chalcopyrite CuInTe2
functional: r²SCAN+rVV10
calculated min. direct gap: 0.46 eV
expt.: band gap 0.96 eV

sulvanite-type Cu3TaSe4 in P-43m, #215
functional: r²SCAN+rVV10
calculated min. direct gap: 2.17 eV

GeSb2Se4 in R3m, #160
functional: DFT-HSE06
calculated min. direct gap: 0.31 eV
calculated Eg (with SOC): 0.00 eV

Cs2SiF6 in Fm-3m
functional: DFT-HSE06
calculated min. direct gap: 9.56 eV